Simulation summary

Formula  Symmetry  System  Theory  Atomic volume [Å3/atom]  lab value
L10 IrMn  P4/mmm  +2.25% axial strain in the [001] direction  DFT (PBEsol)  12.8  unstrained IrMn (P4/mmm): volume = 13.53 Å³/atom (diffraction)
BaHfSe$_{3}$  P$\bar{1}$  -  optPBE-vdW  29.3  -
LaRhGe  P4/nmm  -  PET-OMat-S (machine-learned potential)  22.0  -
La2Co4Bi3As  Amm2  -  MACE-MPA-0 (machine-learned potential)  21.0  -